Within HISS, NbTi<sub>3</sub>C<sub>4</sub> (Pmmm, No. 47) is found to have a computed bandgap of 0.00 eV.
Within MACE-MPA-0+D3(BJ) (machine-learned potential), BaSb<sub>2</sub>O<sub>6</sub> (C2/m, No. 12) is found to have a compression modulus of 77 GPa.
Within HSE06, CuAl2-type FeGe<sub>2</sub> (pressure: 3 GPa) is found to have a computed bandgap of 0.00 eV. As measured, FeGe2 (I4/mcm) at ambient pressure has a band gap of 0 eV (metallic, no gap).
RbBiTe<sub>2</sub> (R-3m, No. 166) was studied in HSE06, where its computed minimum vertical band gap equals 1.807 eV.
Within LDA, Na<sub>2</sub>YAgI<sub>2</sub>Br<sub>4</sub> (P1, No. 1) is found to have an enthalpy of formation of -1.64 eV atom⁻¹.
Within HISS, CaYIr<sub>4</sub> (F-43m, No. 216) (+3% equibiaxial strain in (001)) is found to have a density of states within about 0.2 eV of the Fermi energy of 0.647 states/eV per atom, a strain energy E<sub>s</sub> of 25.73 meV per atom and a mean biaxial stress (tension positive) of 7.621 GPa.
Within HISS, MnRu2Bi (Fm-3m) (on the lattice of MnRu2Sb) is found to have a lowest zone-center optical phonon frequency (negative if imaginary) of 200.7 cm⁻¹.
Cr4N (Cmmm) was studied in SCAN+rVV10, where its enthalpy of formation equals 0.07 eV atom⁻¹.
Within r²SCAN+SOC, Ru2Pt3 (R-3m) is found to have a volume of 14.6 Å3/atom.
Within PBEsol, Sr2ZrAlO6 (Fm-3m) (on the lattice of Sr2TiAlO6) is found to have a density of states within about 0.2 eV of the Fermi energy of 0.437 states/eV per atom.
Within HISS, CsScS<sub>2</sub> (P6<sub>3</sub>/mmc, No. 194) (uniaxial strain ∥ [1-100]: -3%) (remark: without LO-TO splitting) is found to have a highest Γ-point phonon frequency of 394 cm⁻¹.
BaSrCu<sub>2</sub>S<sub>2</sub>F<sub>2</sub> (P4mm, No. 99) (+3.6% shear, axes [110] and [001]) was studied in r2SCAN, where its strain energy E<sub>s</sub> equals 2.849 meV per atom and its shearing stress equals 1.422 GPa.
Pt<sub>5</sub>GaP (P4/mmm, No. 123) was studied in rMS-RPBEl, where its computed bandgap equals 0.00 eV.
Within r2SCAN, Ba<sub>2</sub>SrAs<sub>2</sub> (P-3m1, No. 164) is found to have a volume of 36.6 Å3/atom.
Zn<sub>4</sub>S<sub>3</sub>Te (Amm2, No. 38) was studied in r2SCAN, where its lowest zone-center optical phonon frequency (negative if imaginary) equals 51.84 cm⁻¹.
Within HSE06, Cs<sub>3</sub>Li<sub>2</sub>I<sub>5</sub> (Imm2, No. 44) is found to have a computed minimum vertical band gap of 4.794 eV.
Within vdW-DF2, Pd8B3C (P422) is found to have a density of states within about 0.4 eV of the Fermi energy of 0.442 states/eV per atom.
Within r2SCAN, SrNiTeO<sub>6</sub> (P312, No. 149) (+1.2% equibiaxial strain in (0001)) (remark: without LO-TO splitting) is found to have a highest Γ-point phonon frequency of 695 cm⁻¹.
Within PBEsol, KSbS<sub>2</sub> (P-3m1, No. 164) is found to have an enthalpy of formation of -0.70 eV atom⁻¹.
InAl<sub>3</sub>As<sub>4</sub> (I-42m, No. 121) was studied in M08-HX, where its computed minimum vertical band gap equals 3.980 eV.
Within r2SCAN, WTi<sub>2</sub>ZrC<sub>4</sub> (R3m, No. 160) is found to have a crystal density of 8.004 g cm⁻³, an avg. NN distance r<sub>NN</sub> of 2.197 Å, a lattice parameter a of 3.130 Å, a c-axis length of 30.72 Å and a mean Zr-site bond distance (CN = 6) of 2.296 Å.
Within PBEsol, Rb2ZnCl4 (I4/mmm) is found to have a compression modulus of 22 GPa.
Within HSE06, LaPrSc₂Pt₄Zn₂ (C222) is found to have a density of states within about 0.4 eV of the Fermi energy of 0.513 states/eV per atom, an electron spin polarization in an energy window around E<sub>F</sub> of 2.56 % and a maximum local spin moment of 2.031 μ_B.
Mg3Y3RhSi2 (P-62m) was studied in PET-OMat-S (machine-learned potential), where its volume equals 21.3 Å3/atom.
Within HSE06, RhCo5 (P4/mmm) is found to have a volume of 11.9 Å3/atom.
TiAl3-type TaPt<sub>3</sub> (at the lattice parameters of VPt<sub>3</sub>) was studied in HSE06, where its computed bandgap equals 0.00 eV.
Within PBEsol+DMFT, NiSn<sub>2</sub>Pb<sub>2</sub> (Immm, No. 71) is found to have a max. long-lived d moment (PM state) of 0.046 μ_B, a maximum equal-time d-shell moment of 0.953 μ_B and a quasiparticle mass enhancement 1/Z of 1.092.
Ni<sub>5</sub>Al<sub>2</sub> (R-3m, No. 166) was studied in PBEsol, where its crystal density equals 7.414 g cm⁻³, its avg. NN distance r<sub>NN</sub> equals 2.387 Å, its lattice parameter a equals 3.946 Å, its c-axis length equals 17.31 Å and its average distance from the Ni site to its first coordination shell equals 2.550 Å.
Within TASK, RbKAgRhH<sub>6</sub> (P3m1, No. 156) (remark: doubtful) is found to have a hole effective mass (harmonic mean over directions) of 1.486 m_0.
Within PBEsol, Ag3Tl3Te5Se (Cm) is found to have a density of states within about 0.4 eV of the Fermi energy of 0.601 states/eV per atom, an isotropic shear modulus μ (Hill approximation) of 18.08 GPa, a Young's modulus (Voigt–Reuss–Hill average) of 48.68 GPa, a Γ-point frequency of the computational cell's topmost phonon branch of 136.4 cm⁻¹, a mixing energy relative to AgTlSe<sub>2</sub> and AgTlTe<sub>2</sub> in the R-3m structure of 2.688 meV per atom and a Poisson's ratio (Voigt–Reuss–Hill average) of 0.346.
FeGa<sub>2</sub>Si (P6<sub>3</sub>/mmc, No. 194) was studied in PBEsol, where its density of states within about 0.2 eV of the Fermi energy equals 0.404 states/eV per atom.
Within PBEsol, Mg2GeTe4 (I-42m) is found to have an isotropic shear modulus μ (Hill approximation) of 7.93 GPa, a Young's modulus (Voigt–Reuss–Hill average) of 21.25 GPa, a C11 of 34.21 GPa, a C12 of 12.58 GPa and a C13 of 20.42 GPa.